Compound & Space group & Case & Method & Remark & Result & lab value \\
\hline
CrMnAs$_{2}$ & P$\bar{3}$m1, No. 164 & - & GGA-PBE & - & density of states within about 0.2 eV of the Fermi level 0.631 states/eV per atom; mean Fermi velocity 3.598 10⁵ m/s; spin polarisation near the Fermi level 11.94 %; largest spin moment on one atom 2.758 μB & - \\
TiReSe$_{3}$Te & P3m1, No. 156 & at 6 GPa & r2SCAN+D3(BJ) & - & density of states within about 0.2 eV of the Fermi level 0.614 states/eV per atom & - \\
scandium phosphide & Fm$\bar{3}$m, No. 225 & on the lattice of ScAs & GGA-PBEsol & - & density of states within about 0.2 eV of the Fermi level 0.130 states/eV per atom & - \\
PtAgCu4 & Pm & +1% biaxial strain in the (001) plane, other dimensions held & GGA-PBE & - & density of states within about 0.2 eV of the Fermi level 0.292 states/eV per atom & - \\
Pt$_{3}$Cd$_{3}$Ga$_{2}$ & Pmm2, No. 25 & +1.6% uniaxial strain along [001], other dimensions held & r2SCAN+rVV10 & - & density of states within about 0.2 eV of the Fermi level 0.313 states/eV per atom & - \\
1T-titanium diselenide & - & - & PBE+D3(BJ) & - & density of states within about 0.2 eV of the Fermi level 0.315 states/eV per atom; mean Fermi velocity 4.198 10⁵ m/s; shear modulus (Hill average) 31.20 GPa; Young's modulus (Hill average) 75.82 GPa; elastic constant C11 117.6 GPa; elastic constant C12 25.62 GPa & C11 = 120 GPa (trigonal, single crystal, inelastic neutron scattering), C12 = 42 GPa \\
Ti$_{2}$HgN$_{2}$ & P4mm, No. 99 & - & GGA-PBE & - & density of states within about 0.2 eV of the Fermi level 0.468 states/eV per atom & - \\
ordered Zr$_{0.5}$Ti$_{0.5}$SSe & P$\bar{3}$m1, No. 164 & - & LAK & - & density of states within about 0.2 eV of the Fermi level 0.072 states/eV per atom & - \\
Y$_{2}$BiO$_{2}$ & I4/mmm, No. 139 & -0.75% biaxial strain in the (001) plane & GGA-PBEsol & doubtful & density of states within about 0.2 eV of the Fermi level 0.116 states/eV per atom & - \\
Pd$_{2}$Ag & Cmcm, No. 63 & at 8 GPa & WC & - & density of states within about 0.2 eV of the Fermi level 0.879 states/eV per atom & - \\
Ti$_{4}$In$_{2}$CN & P$\bar{3}$m1, No. 164 & +3% uniaxial strain along [11-20] & GGA-PBEsol & - & density of states within about 0.2 eV of the Fermi level 0.387 states/eV per atom; energy relative to the unstrained cell 9.548 meV/atom; uniaxial stress, positive in tension 7.168 GPa & - \\
SrInSi2 & P4/mmm & at 0.5 GPa & r²SCAN & - & density of states within about 0.2 eV of the Fermi level 0.404 states/eV per atom & - \\
Cd$_{3}$SSe$_{2}$ & P$\bar{3}$m1, No. 164 & - & GGA-PBEsol & doubtful & density of states within about 0.2 eV of the Fermi level 0.157 states/eV per atom & - \\
Ba$_{2}$BiNbO$_{6}$ & P4/mmm, No. 123 & at 16 GPa & LDA & doubtful & density of states within about 0.2 eV of the Fermi level 0.212 states/eV per atom & - \\
TaWCo6 & P-6m2 & -3% uniaxial strain along [0001] & GGA-PBEsol & - & density of states within about 0.2 eV of the Fermi level 0.925 states/eV per atom; uniaxial stress, positive in tension -14.85 GPa & - \\
SnPbGe$_{2}$ & Pmn2$_{1}$, No. 31 & - & PBEsol+D3 & - & density of states within about 0.2 eV of the Fermi level 0.118 states/eV per atom & - \\
Be$_{5}$Sc & P6/mmm, No. 191 & -1.5% biaxial strain in the (0001) plane, other dimensions held & LDA & - & density of states within about 0.2 eV of the Fermi level 0.281 states/eV per atom; energy relative to the unstrained cell 4.241 meV/atom; mean in-plane stress, positive in tension -4.629 GPa & - \\
TiCrS$_{2}$ & P$\bar{3}$m1, No. 164 & - & GGA-PBE & doubtful & density of states within about 0.2 eV of the Fermi level 0.699 states/eV per atom & - \\
HfTiN2 & P4/mmm & - & PW91 & - & density of states within about 0.2 eV of the Fermi level 0.419 states/eV per atom; mean Fermi velocity 7.203 10⁵ m/s & - \\
Au$_{2}$In & P6$_{3}$/mmc, No. 194 & - & r²SCAN & - & density of states within about 0.2 eV of the Fermi level 0.249 states/eV per atom & - \\
PdPt$_{3}$Si$_{4}$ & I4mm, No. 107 & - & GGA-PBEsol & - & density of states within about 0.2 eV of the Fermi level 0.158 states/eV per atom & - \\
CuWSe$_{4}$ & P2/m, No. 10 & - & LDA & - & density of states within about 0.2 eV of the Fermi level 0.498 states/eV per atom & - \\
Fe$_{2}$Ru$_{3}$Ni$_{3}$ & Pmmm, No. 47 & +1.2% uniaxial strain along [010] & GGA-PBEsol & - & density of states within about 0.2 eV of the Fermi level 1.103 states/eV per atom; spin polarisation near the Fermi level 2.37 %; largest spin moment on one atom 2.362 μB; energy relative to the unstrained cell 1.267 meV/atom; uniaxial stress, positive in tension 2.772 GPa & - \\
IrPt & Pm$\bar{3}$m, No. 221 & on the lattice of CoPt & GGA-PBE & - & density of states within about 0.2 eV of the Fermi level 1.351 states/eV per atom; mean Fermi velocity 3.895 10⁵ m/s & - \\